We ran r2SCAN meta-GGA on TaMoIr3Co3 (space group Amm2) (remark: doubtful: the cells may be in different spin or electronic states, so their differences needn't come from the stated change) and found that its V/N is 13.2 Å³ per atom.
When the neutral gold vacancy in Pd5AuIn3 (space group P63/mcm) (periodic cell with 36 atoms) is calculated with r2SCAN meta-GGA, the mean radial shift ⟨Δr⟩ of the defect's first neighbours (negative if inward) is -0.068 angstrom and the largest displacement magnitude among host-lattice atoms is 0.315 angstrom.
When Ag2TlAsS4 (space group I222) is calculated with HISS, the electron effective mass is 0.96 m_e.
When a (10-11) film of MgZr2 (approximately 14 Å thick, with In on the outermost Mg sites) is calculated with HSE06 hybrid DFT, the calculated E_gap is 0.00 eV.
We ran r2SCAN meta-GGA on the neutral hafnium vacancy (next to 6 N) in CrHfCN (space group P3m1) (periodic cell with 48 atoms) and found that its mean radial shift ⟨Δr⟩ of the defect's first neighbours (negative if inward) is 0.146 angstrom and its largest displacement magnitude among host-lattice atoms is 0.152 angstrom.
We ran BEEF-vdW on a neutral Mn interstitial in Mn2SnS6 (space group C2/m) (27-atom cell, from the pure elements) (remark: doubtful: it includes the strain energy of another functional's geometry) and found that its formation energy is -0.86 eV.
We ran HISS on the Mg2SnSiAs4(100) surface (space group I-4) (slab thickness = 12.0 Å) and found that its calculated direct band gap is 1.667 eV.
We ran HSE06 hybrid DFT on the neutral copper vacancy in cubic KCuF3 (40-atom cell, μi = μi(pure element)) (remark: doubtful: it includes the strain energy of another functional's geometry) and found that its formation energy is 1.49 eV.
We ran HSE06 hybrid DFT on a neutral O interstitial in SrW4O12 (space group Im-3m) (34-atom cell, from the pure elements) (remark: doubtful: it includes the strain energy of another functional's geometry) and found that its formation energy is 5.85 eV.
We ran DFT (PBEsol) on Au6AgSn5 (space group Pm) and found that its average DOS within approximately ±0.4 eV of the Fermi level is 0.357 states/eV per atom.
When Ni3B (space group I-42m) is calculated with PET-OMat-S (machine-learned potential), the V/N is 9.3 Å³ per atom. Experiment gives Ni3B (Pnma) a volume of 9.48 Å³/atom (293 K, diffraction).
We ran r2SCAN meta-GGA on neutral carbon at an interstitial site in Nb12InSb3 (space group Pmmm) (32-atom cell, μi = μi(pure element)) and found that its formation energy is 1.49 eV.
When the neutral lithium vacancy in LiLaGe2 (space group Pnma) (periodic cell with 32 atoms) is calculated with HSE12s, the average DOS within approximately ±0.4 eV of the Fermi level is 0.221 states/eV per atom.
When the (100) surface of SrPd2P4 (space group I4/mmm) (3.4 Å film) is calculated with DFT (PBEsol), the E_vac − EF is 4.88 eV.
When Cs3HSe2O8 (space group C2/m) is calculated with r2SCAN meta-GGA, the calculated E_gap is 4.83 eV.
When As substituting for S (next to 1 Hf and 2 Sn) in Hf2NbSnS8 (space group P2/m) (1 in 16) is calculated with r2SCAN+D3(BJ), the a is 5.903 angstrom, the unit-cell edge length b is 3.576 angstrom, the c is 12.65 angstrom, the average distance from the dopant site to its 3 nearest neighbors is 2.669 angstrom and the relative change in mean atomic volume is 1.976 %.
We ran optB88-vdW on Cu2HfS3 (space group P21/m) and found that its direction-averaged hole mass mh (harmonic mean) is 0.530 m_e.
When a tin-for-copper substitution in cuprite (Cu2O) (substituted fraction x = 1/16) is calculated with HSE06 hybrid DFT (remark: doubtful: it includes the strain energy of another functional's geometry), the substitution energy E_sub is 1.52 eV.
When RbNaCdO2 (space group C2/c) is calculated with DFT (PBEsol) (remark: without LO-TO splitting), the highest phonon wavenumber at q = 0 (without LO–TO splitting) is 464 1/cm.
When a neutral copper antisite on the aluminum site in TiCuAl (space group P-6m2) (periodic cell with 36 atoms) is calculated with r2SCAN+rVV10, the average DOS within approximately ±0.4 eV of the Fermi level is 0.747 states/eV per atom.
We ran DFT (PBEsol) on a titanium-for-chromium substitution (site 2 of 2) in GeCr2VSe6 (space group R3) (substituted fraction x = 1/8) and found that its average DOS within approximately ±0.4 eV of the Fermi level is 0.463 states/eV per atom, its near-EF spin polarization is 69.01 %, its net magnetic moment of the simulation cell (spin only) is 26.78 Bohr magnetons and its largest single-site spin moment (m_max) is 2.799 Bohr magnetons.
When Zr7TiCo2Ag6 (space group I4mm) is calculated with DFT (PBEsol), the ΔHf is -0.12 eV/atom.
We ran r2SCAN+rVV10 on a cobalt-for-magnesium substitution in MgBi2O6 (space group P42/mnm) (substituted fraction x = 1/4) (remark: doubtful: the moment doesn't fit the electron count, so bands are partly filled on this k-mesh) and found that its calculated ε(lowest unoccupied) − ε(highest occupied) is 0.000 eV.
We ran optB88-vdW on a neutral Hf vacancy (site 1 of 2) in Hf2Zr2NbS10 (space group P3m1) (45-atom cell) (remark: doubtful: the cells may differ in a second way, such as a distortion that only some of them made, so their differences needn't come from the stated change) and found that its average DOS within approximately ±0.4 eV of the Fermi level is 0.179 states/eV per atom.